## InSb2Ga3N6 in P31m, #157
PET-OMat-S (machine-learned potential) results
volume: 15 Å³ per atom

## PbSnSSe in R3m
PET-OMat-S (machine-learned potential) results
volume: 28 Å³ per atom

## InAlSe3 in R-3c
GGA-PBE results
volume: 24 Å³ per atom

## HfZn2Ge in P4/mmm
SevenNet-0 (machine-learned potential) results
volume: 17 Å³ per atom

## Ge2ZrTiO6 in Pmm2, #25
r²SCAN results
volume: 13 Å³ per atom

## titanium orthosilicate in P2, #3, +1.2% biaxial strain parallel to (001)
GGA-PBE results
volume: 17 Å³ per atom

## PbCd5S2Se4 in Cm, #8, uniaxial strain ∥ [010]: +1.5%
r²SCAN results
volume: 29 Å³ per atom

## La2Ag3Cu3Al4 in Amm2, +0.8% uniaxial strain along [010]
PET-OMAD-S (machine-learned potential) results
volume: 18 Å³ per atom

## Zr2Ag in I4/mmm, #139
GGA-PBE results
volume: 21 Å³ per atom
experiment: volume = 21.08 Å³/atom (diffraction)

## ordered Sn0.5Ge2.5N4 in R-3m, #166, uniaxial strain ∥ [1-100]: +2%
PET-OMat-S (machine-learned potential) results
volume: 11 Å³ per atom

## Au6GaAlH12 in R-3m, #166
rev-vdW-DF2 results
volume: 14 Å³ per atom

## ScTaNb2Mn2 in Imm2, #44, at a pressure of 10 GPa
PET-OMAD-S (machine-learned potential) results
volume: 15 Å³ per atom

## Mo2NbN3 in Immm, #71
GGA-PBE results
volume: 10 Å³ per atom

## HfGeSiO6 in P2, #3
MACE-MPA-0 (machine-learned potential) results
volume: 18 Å³ per atom

## magnesium titanate in I4/mcm, #140, at a pressure of 2 GPa
rigid-ion Morse (force field) results
volume: 10 Å³ per atom
experiment: MgTiO3 (R-3) at ambient pressure: volume = 10.25 Å³/atom (diffraction)

## CoCu in Fd-3m, #227
PET-OMat-S (machine-learned potential) results
volume: 11 Å³ per atom